Computed values

Task: estimate the LDA result for a neutral missing Al atom in cubic intermetallic Ir$_{3}$Al (space group Pm$\bar{3}$m) (32-site supercell).
Answer: DOS within ~0.4 eV of E$_{F}$ 0.948 states/eV per atom

Task: estimate the PBEsol result for monoclinic intermetallic NbVW$_{2}$ (space group P2/m).
Answer: DOS within ~0.4 eV of E$_{F}$ 0.785 states/eV per atom

Q: What does PBE give for tetragonal Hf$_{4}$N$_{3}$ (hafnium nitride) (space group I4/mmm)?
A: The DOS within ~0.4 eV of E$_{F}$ is 0.446 states/eV per atom.

Q: What does LDA give for TaNbN2 (space group Pmm2)?
A: The DOS within ~0.4 eV of E$_{F}$ is 0.100 states/eV per atom, the G$_{VRH}$ is 249.5 GPa and the VRH Young's modulus is 610.1 GPa.

Q: What does LAK give for WMo3N4 (space group P-6m2)?
A: The DOS within ~0.4 eV of E$_{F}$ is 0.358 states/eV per atom.

Task: estimate the r2SCAN result for a Ge dopant on a Si site (next to 4 Si and 4 Zr) in C49 zirconium disilicide (doped with 25% germanium).
Answer: DOS within ~0.4 eV of E$_{F}$ 0.238 states/eV per atom

Task: estimate the LDA result for As substituting for Se in 1T-TiSe2 (space group P-3m1) (25% As).
Answer: DOS within ~0.4 eV of E$_{F}$ 0.409 states/eV per atom

Experimentally, SrFeO3 (Pm-3m) has an ordered moment of 2.96 μB (for Fe, at 2 K, by neutron diffraction, on a single crystal).
Task: estimate the r2SCAN result for perovskite strontium ferrate(IV).
Answer: DOS within ~0.4 eV of E$_{F}$ 0.169 states/eV per atom, spin polarization near the Fermi level 13.24 % and largest local spin magnetic moment μ$_{spin}$ 3.370 μB